Simulation summary

* Au1 In2 in Fm-3m: r2SCAN meta-GGA volume 24 Å³ per atom; vs experiment: volume = 22.91 Å³/atom (diffraction)
* WC-type hafnium monosulfide: revTPSS density of states within about 0.2 eV of the Fermi level 0.066 states/eV per atom
* B1 Ge1 Li1 O4 in I-4, 1.5 GPa: PET-OMAD-S (machine-learned potential) mean lattice thermal conductivity at 300 K 18.37 W/(m K), lattice thermal conductivity across the c axis at 300 K 18.39 W/(m K), lattice thermal conductivity along the c axis at 300 K 18.31 W/(m K), mean lattice thermal conductivity at 300 K with a single isotope of each element 19.09 W/(m K)
* NaTl-type LiZn in Fd-3m: PBE+D3(BJ) density of states within about 0.2 eV of the Fermi level 0.297 states/eV per atom, mean Fermi velocity 10.36 10⁵ m/s
* tetragonal barium peroxide, under biaxial strain of +1.2% in the (001) plane: r2SCAN meta-GGA volume 17 Å³ per atom; vs experiment: unstrained BaO2 (I4/mmm): volume = 16.33 Å³/atom (diffraction)
* Pd3Cu3Sn2 in P-6m2: WC density of states within about 0.2 eV of the Fermi level 0.408 states/eV per atom
* antifluorite beryllium carbide, under biaxial strain of +1.5% in the (001) plane: DFT (PBEsol) volume 7 Å³ per atom; vs experiment: unstrained Be2C (Fm-3m): volume = 6.77 Å³/atom (diffraction)
* B1 In1 N2 in P-4m2, under biaxial strain of -1% in the (001) plane: DFT (PBEsol) volume 10 Å³ per atom
* NaCl-type indium monotelluride, 6 GPa: PW91 volume 28 Å³ per atom; vs experiment: InTe (Fm-3m) at ambient pressure: volume = 29.22 Å³/atom (diffraction)
* Ge1 Hf1 Si1 Ti1 in Cmm2: DFT (PBEsol) (remark: without LO-TO splitting) highest zone-center phonon 351 cm⁻¹
* W3Cu in Pm-3m: revPBE density of states within about 0.2 eV of the Fermi level 0.546 states/eV per atom, mean Fermi velocity 6.058 10⁵ m/s
* C1 N3 Ti4 in Pm-3m: revPBE (remark: doubtful: it includes the strain energy of another functional's geometry) formation energy -1.6 eV per atom